First-principles data

When double perovskite Ba2CoMoO6 (+2% biaxial strain in the (001) plane, other dimensions held) is calculated with GGA-PBEsol, the density of states N(E) averaged over approximately E_F ± 0.2 eV is 0.445 states/eV per atom, the spin polarization P close to the Fermi level is -99.99 %, the highest spin magnetic moment among all atomic sites is 2.561 Bohr magnetons, the strain energy is 8.783 meV per atom and the mean biaxial stress (tension positive) is 5.664 GPa. In experiments on unstrained Ba2CoMoO6 (Fm-3m), the ordered moment is 2 μB (for Co, 4 K, neutron diffraction).
We ran SevenNet-0 (machine-learned potential) on lanthanum scandium aluminum oxide (La2ScAlO6) (P4/mmm) (at 1.5 GPa) and found that its volume per atom is 12.2 Å3/atom.
We ran GGA-PBE on ordered W0.75Mo0.25O3 (Pmm2) (remark: doubtful: it includes the strain energy of another functional's geometry) and found that its ΔH_f is -2.09 eV per atom.
When SnGe10Si (Pm) (+0.75% shear strain between [001] and [010]) is calculated with r²SCAN (remark: doubtful: the gap is so narrow that the bands may be crossed or inverted), the computed minimum vertical band gap is 0.066 eV.
We ran GFN1-xTB (tight binding) on MoSSe (P3m1) (remark: doubtful: it relaxed to a cell whose proportions differ from the given one's by over 8%) and found that its volume per atom is 18.9 Å3/atom.
When GeTiO4 (F-43m) (-3% biaxial strain in the (001) plane) is calculated with r²SCAN, the computed energy band gap is 4.75 eV.
When 10H-SiC (P3m1) (+3.6% biaxial strain in the (0001) plane) is calculated with DFT-LDA, the computed minimum vertical band gap is 2.973 eV. Experimentally, unstrained SiC (3C, F-43m) has a smallest direct gap of 6.0 eV (298 K).
When ordered Si0.5Ge0.5 (R-3m) is calculated with HSE, the computed energy band gap is 1.05 eV. In experiments on Si0.5Ge0.5 (alloy, amorphous), the optical gap is 1.45 eV (film, hydrogenated a-Si,Ge:H, about 50 at.% Ge, glow discharge, Tauc plot).
We ran GGA-PBEsol on ordered Sn0.5Si0.5O2 (C2) (+1.2% biaxial strain in the (010) plane) and found that its hole effective mass m_h* harmonically averaged over directions is 1.898 m_e.
When palladium nickel silicide (PdNi7Si8) (Cm) (-1% biaxial strain in the (001) plane) is calculated with RPBE, the density of states N(E) averaged over approximately E_F ± 0.4 eV is 0.286 states/eV per atom.
When Mo2GaC MAX phase (P63/mmc) (+1.2% biaxial strain in the (0001) plane) is calculated with r²SCAN, the unit-cell parameter a is 3.097 Å, the unit cell dimension c is 12.90 Å, the calculated density is 8.478 g/cm³, the average distance from each atom to its closest neighbor is 2.277 Å, the distance from molybdenum to the closest atom in its first coordination shell is 2.121 Å and the longest Mo bond length in the first coordination shell is 2.121 Å. Experiment gives unstrained Mo2GaC (P63/mmc) a = 3.01, c = 13.18 Å (powder) and a density of 8.79 g/cm³ (theoretical density from lattice parameters).
We ran DFT-LDA on a two-dimensional (2D) nanosheet of copper selenide (CuSe) and found that its lowest optical phonon frequency at Γ (imaginary shown as negative) is 116.6 cm^-1.
We ran r²SCAN on Zn3SSe2 (P3m1) and found that its computed energy band gap is 2.02 eV.
We ran DFT-LDA on the Co-Cu compound Co3Cu2 (P-3m1) and found that its magnetization M is 0.93 Bohr magnetons per atom.
When a sheet of Sc2Ge2Se5 is calculated with DFT-LDA, the unit-cell parameter a is 3.836 Å, the average distance from each atom to its closest neighbor is 2.665 Å, the separation of the outermost nuclei along the surface normal is 12.57 Å, the distance from selenium to the closest atom in its first coordination shell is 2.567 Å and the longest Se bond length in the first coordination shell is 2.819 Å.
We ran r²SCAN on manganese iron vanadium oxide (Mn2FeV2O8) (Cmce) and found that its computed lowest unoccupied minus highest occupied band energy on the Brillouin-zone sampling grid (can exceed the band gap, 0 if smaller than 0.1 eV) is 0.68 eV.
When cobalt nickel silicide (Co4NiSi10) (C2/m) (+1.6% uniaxial strain along [001]) is calculated with GGA-PBE, the density of states N(E) averaged over approximately E_F ± 0.4 eV is 0.292 states/eV per atom, the strain energy is 1.365 meV per atom and the uniaxial tensile stress (negative in compression) is 2.113 GPa.
When the Ca-Pb compound CaPb3 (Pm-3m) is calculated with PET-OMat-S (machine-learned potential) (remark: without LO-TO splitting), the maximum zone-center phonon frequency (no LO-TO splitting) is 142 cm^-1.
When hafnium zirconium titanium oxide (HfZrTi2O8) (C2/m) (-1.5% uniaxial strain along [001]) is calculated with GGA-PBEsol, the computed minimum vertical band gap is 2.102 eV.
When barium gold indium arsenide (BaAuInAs2) (P3m1) (+3% uniaxial strain along [0001], other dimensions held) is calculated with GGA-PBEsol, the average distance from each atom to its closest neighbor is 2.786 Å, the distance from arsenic to the closest atom in its first coordination shell is 2.571 Å and the longest As bond length in the first coordination shell is 2.774 Å.
We ran WC on the Mo-Rh compound Mo2Rh (Fm-3m) and found that its computed energy band gap is 0.00 eV.
We ran WC on rutile SnO2 and found that its average electron effective mass is 0.16 m_e. As measured, it has an electron mass of 0.24 m_e (rutile).
When ordered SnSe0.5Te0.5 (Amm2) is calculated with rev-vdW-DF2, the longest Te bond length in the first coordination shell is 3.125 Å.
When CrVO2S2 (Cmmm) is calculated with LAK, the computed energy band gap is 0.00 eV.
When the Ti-Mo-Co compound Ti2Mo3Co3 (Amm2) is calculated with GGA-PBE, the ΔH_f is 0.10 eV per atom.
We ran GGA-PBE on mercury manganese sulfide (HgMn3S4) (P-3m1) (at 1.5 GPa) and found that its density of states N(E) averaged over approximately E_F ± 0.2 eV is 0.639 states/eV per atom, its spin polarization P close to the Fermi level is -2.51 % and its highest spin magnetic moment among all atomic sites is 3.027 Bohr magnetons.
We ran GGA-PBE on scandium manganese tin germanide (ScMn6Sn4Ge2) (P6/mmm) and found that its computed energy band gap is 0.00 eV.
We ran PET-OMAD-S (machine-learned potential) on a two-dimensional (2D) nanosheet of zirconium telluride (ZrTe2) (+1% uniaxial strain along a shortest lattice vector, other dimensions held) and found that its strain energy is 0.645 meV per atom and its σ_2D (uniaxial, tensile positive) is 0.443 N/m.
When ordered Cd0.375Hg0.625S (P3m1) is calculated with Stillinger-Weber (force field), the bulk modulus B is 66 GPa.
We ran MACE-MPA-0 (machine-learned potential) on SrHgPCl (Pmm2) and found that its bulk modulus B is 22 GPa.
We ran DFT-LDA on cesium gallium vanadium phosphide (Cs4GaVP4) (I222) (remark: doubtful: the gap is so narrow that the bands may be crossed or inverted) and found that its computed minimum vertical band gap is 0.110 eV.
When a two-dimensional (2D) nanosheet of tantalum selenide (TaSe2) (+2% uniaxial strain in its plane, at right angles to a shortest lattice vector, other dimensions held) is calculated with PW91, the computed energy band gap is 0.00 eV.